Calculated properties

According to DFT (r2SCAN), monoclinic PbTeO<sub>3</sub> (space group P2<sub>1</sub>/c, #14) has an average volume per atom of 18.3 A^3/atom. Measurements on PbTeO3 (C2/c) find a volume of 17.79 Å³/atom (diffraction).